First-principles data

crystal; space group; experiment; method; remark; result
full-Heusler GaVCo₂; -; volume = 12.08 Å³/atom (diffraction); LAK; -; average volume per atom 12 Å³/atom
spinel trinickel tetrasulfide; -; -; r²SCAN+rVV10; -; E_coh 4.37 eV atom⁻¹
tetragonal Au₂Lu; I4/mmm; a = 3.623, c = 8.875 Å (MoSi2 type); r²SCAN; -; "lattice parameter a 3.652 angstrom; c 8.906 angstrom"
Gd4GaSbS9; Aea2; a = 13.573, b = 13.896, c = 14.098 Å (293 K, diffraction, on the paper's own axes); r²SCAN; -; "lattice parameter a 13.603 angstrom; unit-cell parameter b 13.979 angstrom; c 14.227 angstrom"
cubic perovskite barium lithium fluoride; -; -; LDA; -; optical permittivity ε_opt 2.74
orthorhombic platinum monogermanide; -; formation enthalpy = -91 kJ/mol, or -0.47 eV per atom (by direct synthesis calorimetry); AM05; -; formation energy from the elements -0.5 eV atom⁻¹
cubic trihafnium tetranitride; I-43d; -; revPBE+D3; -; "aggregate shear modulus 145 GPa; E (polycrystalline average) 363 GPa; Poisson coefficient ν in the isotropic approximation 0.250; C11 450 GPa; C12 138 GPa; C13 138 GPa"
δ-caesium lead triiodide; -; volume = 44.51 Å³/atom (295 K, diffraction); GGA-PBEsol; -; average volume per atom 44 Å³/atom
NaSi3BO8; P-1; volume = 11.33 Å³/atom (diffraction); PBE+D3; -; average volume per atom 11 Å³/atom
magnetite (triiron tetraoxide); Fd-3m; -; AM05; the same as without the splitting, since it is a metal in AM05; NAC-corrected ω_max at Γ 616 cm^-1
orthorhombic calcium dibromide; -; formation enthalpy = -683.7 kJ/mol (quoted from a thermochemical compilation); AM05; -; formation energy from the elements -2.0 eV atom⁻¹
hexagonal Cu₂La; P6/mmm; volume = 20.76 Å³/atom (diffraction); r²SCAN+D3; -; average volume per atom 20 Å³/atom